r²SCAN gives ordered Mg<sub>0.5</sub>Cd<sub>0.5</sub>SiS<sub>3</sub> (R3) a mean electronic dielectric constant ε<sub>∞</sub> of 7.053 and a static refractive index n(0) averaged over directions of 2.656. r²SCAN predicts that InKCs<sub>2</sub>BrCl<sub>3</sub> (Pm) has a mean electronic dielectric constant ε<sub>∞</sub> of 2.806 and a static refractive index n(0) averaged over directions of 1.675. r²SCAN predicts that PdSrF<sub>6</sub> (R-3m) has a mean electronic dielectric constant ε<sub>∞</sub> of 2.921, a static refractive index n(0) averaged over directions of 1.709 and a signed birefringence (n<sub>ε</sub> − n<sub>ω</sub>) of 0.124. r2SCAN+D3(BJ) gives orthorhombic Cs₃TaS₂Se₂ (#42) a mean electronic dielectric constant ε<sub>∞</sub> of 3.469 and a static refractive index n(0) averaged over directions of 1.862. GGA-PBEsol predicts that Ca<sub>4</sub>Sr<sub>2</sub>Te<sub>3</sub>Se<sub>3</sub> (C2/m) has a mean electronic dielectric constant ε<sub>∞</sub> of 6.215 and a static refractive index n(0) averaged over directions of 2.493. AM05 predicts that PbCaLi<sub>2</sub>Br<sub>6</sub> (R3) has a mean electronic dielectric constant ε<sub>∞</sub> of 3.849, a static refractive index n(0) averaged over directions of 1.962 and a signed birefringence (n<sub>ε</sub> − n<sub>ω</sub>) of -0.023. r2SCAN+D3(BJ)-ATM gives cubic rubidium magnesium chloride a mean electronic dielectric constant ε<sub>∞</sub> of 2.724, a static refractive index n(0) averaged over directions of 1.651 and a signed birefringence (n<sub>ε</sub> − n<sub>ω</sub>) of 0.000. LDA gives Cs4OBrI (I4mm) (remark: doubtful) a mean electronic dielectric constant ε<sub>∞</sub> of 3.042 and a static refractive index n(0) averaged over directions of 1.744. HLE16 predicts that LiCaBi (P63mc) has a mean electronic dielectric constant ε<sub>∞</sub> of 6.899 and a static refractive index n(0) averaged over directions of 2.627. GGA-PBEsol predicts that ordered In<sub>0.25</sub>Al<sub>0.75</sub>P (Pmm2) has a mean electronic dielectric constant ε<sub>∞</sub> of 8.898 and a static refractive index n(0) averaged over directions of 2.983. LDA gives HgBaSe<sub>2</sub> (Amm2) a mean electronic dielectric constant ε<sub>∞</sub> of 7.870 and a static refractive index n(0) averaged over directions of 2.805. GGA-PBEsol gives NaLi2LaP2 (P-3m1) (remark: doubtful) a mean electronic dielectric constant ε<sub>∞</sub> of 10.87 and a static refractive index n(0) averaged over directions of 3.298. GGA-PBEsol predicts that In2Ga5P7 (R3m) (remark: doubtful) has a mean electronic dielectric constant ε<sub>∞</sub> of 10.99 and a static refractive index n(0) averaged over directions of 3.315. r²SCAN gives BaO4IBr (Aea2) a mean electronic dielectric constant ε<sub>∞</sub> of 3.471 and a static refractive index n(0) averaged over directions of 1.863. r²SCAN gives SnCdNaRbCl<sub>6</sub> (R3) a mean electronic dielectric constant ε<sub>∞</sub> of 3.382, a static refractive index n(0) averaged over directions of 1.839 and a signed birefringence (n<sub>ε</sub> − n<sub>ω</sub>) of -0.040. r²SCAN predicts that Ba4Si3GeO12 (P1) has a mean electronic dielectric constant ε<sub>∞</sub> of 2.900 and a static refractive index n(0) averaged over directions of 1.703. AM05 predicts that BaO<sub>4</sub>Br<sub>2</sub> (Ccce) has a mean electronic dielectric constant ε<sub>∞</sub> of 3.368 and a static refractive index n(0) averaged over directions of 1.835. r2SCAN+D3(BJ) predicts that Zn<sub>2</sub>PN<sub>3</sub> (Cmc2<sub>1</sub>) (-2% uniaxial strain along [100]) has a mean electronic dielectric constant ε<sub>∞</sub> of 5.021 and a static refractive index n(0) averaged over directions of 2.241. GGA-PBEsol gives ordered Ca<sub>2</sub>MgTe<sub>2.5</sub>S<sub>0.5</sub> (C2/m) a mean electronic dielectric constant ε<sub>∞</sub> of 7.144 and a static refractive index n(0) averaged over directions of 2.673. GGA-PBEsol predicts that tetragonal Sr₄SbPBr₂ (#119) (remark: doubtful) has a mean electronic dielectric constant ε<sub>∞</sub> of 6.649 and a static refractive index n(0) averaged over directions of 2.579. GAM predicts that LuTaO4 (I41/a) has a mean electronic dielectric constant ε<sub>∞</sub> of 4.447, a static refractive index n(0) averaged over directions of 2.109 and a signed birefringence (n<sub>ε</sub> − n<sub>ω</sub>) of -0.059. Experiment gives LuTaO4 (M'-type fergusonite, P2/a, P2/c) an electronic permittivity of 4.18 (ceramic, 300 K, infrared reflectivity fit). GGA-PBEsol gives ZnPInS<sub>4</sub> (Imma) (remark: doubtful) a mean electronic dielectric constant ε<sub>∞</sub> of 11.18 and a static refractive index n(0) averaged over directions of 3.344. GGA-PBEsol predicts that Bi<sub>4</sub>Pt<sub>4</sub>Ti<sub>2</sub>Hf (I-42m) (remark: doubtful) has a mean electronic dielectric constant ε<sub>∞</sub> of 25.92, an average κ<sub>L</sub> at 300 K of 6.013 W m⁻¹ K⁻¹, a κ<sub>ph</sub>(300 K) perpendicular to the c axis of 6.094 W m⁻¹ K⁻¹, a lattice thermal conductivity κ<sub>L</sub> along c at 300 K of 5.852 W m⁻¹ K⁻¹, an isotopically pure lattice thermal conductivity κ<sub>pure</sub> at 300 K, averaged over x, y and z of 6.058 W m⁻¹ K⁻¹ and a static refractive index n(0) averaged over directions of 5.091. GGA-PBEsol gives Zr<sub>2</sub>HfMg<sub>3</sub>N<sub>6</sub> (C2/m) a mean electronic dielectric constant ε<sub>∞</sub> of 8.647 and a static refractive index n(0) averaged over directions of 2.941.